| crystal | space group | system | theory | remark | result | experimental value |
|---|---|---|---|---|---|---|
| Ti3TaWC5 | R3m | neutral titanium-on-tantalum antisite (Ti_{Ta}), 40-atom cell | r2SCAN+SOC | - | density of states within about 0.4 eV of the Fermi level 0.281 states/eV per atom | - |
| ordered InAs0.5Sb0.5(101) surface | P4/nmm | 8.5 Å film | DFT (PBEsol) | - | work function 4.1 eV | - |
| Lu2BiO2 | I4/mmm | - | r2SCAN+D3(BJ)-ATM | - | density of states within about 0.2 eV of the Fermi level 0.105 states/eV per atom | - |
| Hf2Ta3 | C2/m | (001) surface, 14.5 Å film | DFT (PBEsol) | - | surface energy 2.3 J/m2 | - |
| CaMgYZn | F-43m | zinc-site copper (Cu_{Zn}), 1 in 8 | DFT (r2SCAN) | - | lattice constant a 7.445 Å; mean distance from the doped site to its 8 nearest neighbours 3.187 Å; change in volume per atom -0.464 % | - |
| YHfCoAs2 | P63mc | - | DFT (r2SCAN) | - | formation energy -1.2 eV/atom | - |
| 6R-TaSe2 | - | tantalum-site gadolinium (Gd_{Ta}) (site 2 of 2), 1 in 8 | mBEEF | - | density of states within about 0.4 eV of the Fermi level 0.433 states/eV per atom; spin polarisation near the Fermi level 10.43 %; net spin moment of the cell 7.287 μB; largest spin moment on one atom 6.886 μB | - |
| CaLa4Te5 | I4/mmm | (001) surface, 16.0 Å film | DFT (r2SCAN) | - | mean distance to the nearest neighbour 3.187 Å; distance between the film's outermost nuclei 13.52 Å; shortest distance between two atoms 3.095 Å | - |
| Ca3Pt2Ga4 | C2/m | platinum-site aluminum (Al_{Pt}), 1 in 6 | DFT (r2SCAN) | - | lattice constant a 10.88 Å; lattice constant b 4.294 Å; lattice constant c 8.787 Å; mean distance from the doped site to its 4 nearest neighbours 2.628 Å; change in volume per atom 0.799 % | - |
| LaIrGe2 | Cmcm | - | DFT (r2SCAN) | - | density of states within about 0.2 eV of the Fermi level 0.490 states/eV per atom | - |
| TiNb2Ga2 | P4/mbm | titanium-site zirconium (Zr_{Ti}), 1 in 6 | r2SCAN+SOC | doubtful: it includes the strain energy of another functional's geometry | substitution energy -0.1 eV | - |
| Ti5In4 | I4/mmm | (110) surface, 21.4 Å film | DFT (LDA) | doubtful: it includes the strain energy of another functional's geometry | surface energy 1.9 J/m2 | - |
| AuSnSb | P213 | antimony-site selenium (Se_{Sb}), 1 in 8 | DFT (PBEsol) | - | density of states within about 0.4 eV of the Fermi level 0.372 states/eV per atom | - |
| Y2Pd6B | Fm-3m | - | optB86b-vdW | - | density of states within about 0.4 eV of the Fermi level 0.413 states/eV per atom | - |
| URuSb | P-62m | ruthenium-site platinum (Pt_{Ru}) (next to 3 Sb and 6 U), 1 in 9 | DFT (LDA) | doubtful: it includes the strain energy of another functional's geometry | substitution energy -0.3 eV | - |
| ZrTiCo2Ni12 | I4/mmm | - | DFT (PBEsol) | - | net magnetic moment 0.4 μB/atom | - |
| Fe3Co2Pt4Ni(110) surface | Pmm2 | 8.6 Å film | DFT (PBEsol) | - | mean distance to the nearest neighbour 2.517 Å; distance between the film's outermost nuclei 6.496 Å; shortest distance between two atoms 2.440 Å | - |
| Mg3S2Se(010) surface | Immm | 5.3 Å film | r2SCAN+D4 | - | electron affinity 2.4 eV | - |
| EuCdPb(11-20) surface | P63mc | 5.0 Å film | DFT (PBEsol) | - | density of states within about 0.2 eV of the Fermi level 1.149 states/eV per atom; spin polarisation near the Fermi level 83.18 %; largest spin moment on one atom 6.864 μB | - |
| AgBi2S3F(010) surface | P21/m | 3.9 Å film | r2SCAN+D4 | doubtful: it includes the strain energy of another functional's geometry | surface energy 0.4 J/m2 | - |
| In2Ga2STe5 | Cm | neutral gallium vacancy defect (Vac_{Ga}) (site 2 of 2), 30-atom cell | DFT (r2SCAN) | - | mean outward shift of the defect site's first shell of neighbours -0.006 Å; largest shift of a host atom 0.979 Å | - |
| Sc2Ir5B2Si | P4/mbm | neutral scandium-on-iridium antisite (Sc_{Ir}) (4-fold site), 40-atom cell, from the pure elements | DFT (PBEsol) | - | formation energy 1.6 eV | - |
| ZrRh5Si | P4/mmm | rhodium-site silver (Ag_{Rh}) (11-fold site), 1 in 20 | DFT (PBEsol) | - | density of states within about 0.4 eV of the Fermi level 0.842 states/eV per atom | - |
| MgNi6P4 | P-6m2 | - | LAK | doubtful: it includes the strain energy of another functional's geometry | formation energy -0.4 eV/atom | - |
| monoclinic Ga2Se3 | - | - | CAM-B3LYP | - | calculated widest gap near the Fermi level 4.637 eV; calculated gap between filled and empty levels 4.637 eV | band gap 2.28 eV (optical absorption edge) |
| ZrSi2O6 | C2/c | oxygen-site arsenic (As_{O}) (site 3 of 3), 1 in 24 | DFT (PBEsol) | - | net spin moment of the cell 1 μB; largest spin moment on one atom 0.371 μB | - |
| Pb3Hg3SeTeS4 | Cm | - | MS0 | doubtful: it includes the strain energy of another functional's geometry | energy of mixing from Pb3Hg3SeTe5 and Pb3Hg3SeS5 in the Cm structure 24.35 meV/atom | - |
| TiMo3 | Cmmm | (100) surface, 9.4 Å film | hybrid DFT (HSE06) | doubtful: it includes the strain energy of another functional's geometry | surface energy 3.3 J/m2 | - |
| Sr3SiCl2(100) surface | Immm | 12.2 Å film | hybrid DFT (HSE06) | - | electron affinity 2.0 eV | - |
| TiGaO3 | R3c | - | DFT (r2SCAN) | - | net magnetic moment 0.2 μB/atom | - |
| Sc12TiAl3 | P4/mmm | - | DFT (PBEsol) | - | density of states within about 0.4 eV of the Fermi level 1.299 states/eV per atom | - |
| Ni6InSn | P-6m2 | nickel-site gold (Au_{Ni}) (site 2 of 2), 1 in 18 | DFT (r2SCAN) | - | lattice constant a 5.287 Å; lattice constant c 4.234 Å; mean distance from the doped site to its 12 nearest neighbours 2.684 Å; change in volume per atom 2.644 % | - |